Simulation summary

When LiN$_3$ in C2/m, no. 12 is calculated with r²SCAN, the volume is 10.7 Å^3/atom.
When full-Heusler SnMnNi$_2$ is calculated with vdW-DF2, the volume is 15.1 Å^3/atom. Experiment gives it a volume of 13.91 Å³/atom (diffraction).